Calculated properties

| compound | space group | case | expt. | theory | remark | result |
|---|---|---|---|---|---|---|
| Y2CN2O2 | P-3m1 | - | - | r²SCAN0 | - | calculated band gap 6.10 eV |
| SbAl₂B₂As₅ | R3m | - | - | r2SCAN | - | atomic volume 20.6 Å3/atom |
| In₄N₂PSb | P3m1 | (0001) biaxial strain, ε = -2% | - | r2SCAN | - | mean in-plane stress σ_∥ (positive = tensile) -2.412 GPa |
| Mn4Fe2GeSi | P-4m2 | at 16 GPa | - | AM05 | doubtful | magnetic moment per atom 0.51 μ_B/atom |
| ordered Hg₀.₂₅Mg₀.₇₅Se | P4̄3m | - | - | optB86b-vdW | - | lowest Γ-point phonon frequency excluding acoustic modes (imaginary reported as negative) 36.18 cm-1 |
| Al₂InNiZn₂Ti₃ | Amm2 | - | - | SevenNet-l3i5 (machine-learned potential) | - | formation energy -0.37 eV atom⁻¹ |
| Pd₃CaB | P4mm | - | - | r2SCAN | - | lowest Γ-point phonon frequency excluding acoustic modes (imaginary reported as negative) 110.1 cm-1 |
| ordered K₀.₅Rb₀.₅MgAgTe₂ | C222 | - | - | SevenNet-l3i5+D3(BJ) (machine-learned potential) | - | Hill-averaged shear modulus G_H 8.79 GPa; Hill Young's modulus E_H 23.46 GPa; maximum zone-centre vibrational frequency of the computational cell 235.7 cm-1; RbMgAgTe₂–KMgAgTe₂ mixing energy (I4̄m2 endmembers as reference) 0.823 meV atom⁻¹; Poisson's ratio from the Hill-averaged bulk and shear moduli 0.334; longitudinal sound speed in the polycrystalline material 2.668 km s⁻¹ |
| ordered Hg₀.₂₅Cd₀.₇₅S₀.₂₅Te₀.₇₅ | R3m | - | - | PBEsol | - | atomic volume 31.8 Å3/atom |
| TaZrTiSe₆ | P3m1 | (0001) biaxial strain, ε = +0.75% | - | r²SCAN+rVV10 | - | lowest Γ-point phonon frequency excluding acoustic modes (imaginary reported as negative) 21.41 cm-1 |
| Ir₃Cr | Pm3̄m | - | - | AM05 | - | lowest Γ-point phonon frequency excluding acoustic modes (imaginary reported as negative) 128.0 cm-1 |
| Na₂RbGd₃S₆ | C2/m | - | - | r2SCAN | without LO-TO splitting | highest optical phonon frequency at Γ 277 cm-1 |
| H4GeNCl3 | R3 | at 2 GPa | - | HSE06+D3 | - | calculated band gap 1.80 eV |
| ordered Ca₂NBr₀.₅I₀.₅ | R3̄m | - | - | SCAN | - | calculated lowest direct bandgap 2.785 eV |
| Al₃Rh | Pm3̄n | - | - | PET-OMat-S (machine-learned potential) | - | θ_D from elastic constants 543.9 K |
| ordered Cs₀.₅K₀.₅GeF₃ | Pm | - | - | PBEsol | - | atomic volume 20.2 Å3/atom |
| BiNa₂Cs | Pmmn | pressurized to 6 GPa | - | PBEsol | doubtful: the result may have an error that comes from the set-up or the analysis | lowest Γ-point phonon frequency excluding acoustic modes (imaginary reported as negative) 51.53 cm-1 |
| GaZnAgTi | Pmmm | - | - | PET-OMat-S (machine-learned potential) | - | atomic volume 16.2 Å3/atom |
| ordered BeS₀.₂Te₀.₈ | R3m | - | - | MACE-MPA-0 (machine-learned potential) | - | atomic volume 21.5 Å3/atom |
| Ga3AlNAs3 | Pmm2 | - | - | LDA | - | formation energy -0.35 eV atom⁻¹ |
| L12 FePd3 | Pm-3m | at 2.5 GPa | FePd3 (ordered AuCu3 type, Pm-3m) at ambient pressure: ordered moment = 2.73 μB (for Fe) | r2SCAN | - | DOS within ~0.2 eV of E_F 0.564 states/eV per atom; Fermi-surface average of v_F 4.081 10⁵ m/s; spin polarization P close to the Fermi level -44.61 %; max. atomic spin moment m_s 3.565 μ_B |
| AlGa₂Y₂N₅ | R3̄m | - | - | HSE06 | - | atomic volume 11.1 Å3/atom |
| ordered Sn₀.₁Ge₀.₉ | R3m | - | - | r2SCAN | - | lowest Γ-point phonon frequency excluding acoustic modes (imaginary reported as negative) 41.85 cm-1 |
| Mg3Sb2O8 | R-3m | - | - | HSE06 | - | calculated lowest direct bandgap 3.217 eV |
| NiPtCo₂ | I4/mmm | (100) biaxial strain, ε = -2% | - | PBEsol+DMFT | - | largest paramagnetic-state d-shell local moment at long times 1.259 μ_B; largest unscreened (instantaneous) d-shell local moment 1.779 μ_B; m*/m_band 2.938 |
| Sr2Zn2GeSn | P-6m2 | - | - | HSE06 | - | calculated band gap 0.00 eV |
| Pb4SiGe3 | R3m | on the lattice of Sn4SiGe3 | - | HISS | - | DOS within ~0.2 eV of E_F 0.131 states/eV per atom |
| Mg₂CaN₂ | P3̄m1 | uniaxially strained by -2.25% along [0001] | unstrained Mg2CaN2 (trigonal P-3m1): band gap = 3.2 eV (powder, 300 K, diffuse reflectance) | DD-RSH-CAM | - | calculated lowest direct bandgap 3.666 eV |
| hexagonal Co₃N | - | ε = +1.5% along [0001], all other strain components zero | - | PBEsol | - | DOS within ~0.2 eV of E_F 1.212 states/eV per atom; spin polarization P close to the Fermi level -46.00 %; max. atomic spin moment m_s 0.870 μ_B; elastic strain energy 2.349 meV atom⁻¹; stress along the uniaxial loading direction (positive for tension) 5.209 GPa |
| Ni3C | R-3c | +2% uniaxial strain along [11-20], other dimensions held | - | r²SCAN+rVV10 | - | DOS within ~0.2 eV of E_F 0.624 states/eV per atom; elastic strain energy 3.454 meV atom⁻¹; stress along the uniaxial loading direction (positive for tension) 5.865 GPa |
| GaAsO4 | I41/amd | - | - | LDA | - | calculated lowest direct bandgap 1.751 eV |
| Pb₃SnTe₄ | Pm3̄m | - | - | SG4 | - | Hill-averaged shear modulus G_H 28.06 GPa; Hill Young's modulus E_H 70.17 GPa; maximum zone-centre vibrational frequency of the computational cell 89.61 cm-1; PbTe–SnTe mixing energy (Fm3̄m endmembers as reference) 5.996 meV atom⁻¹; Poisson's ratio from the Hill-averaged bulk and shear moduli 0.250; longitudinal sound speed in the polycrystalline material 3.246 km s⁻¹ |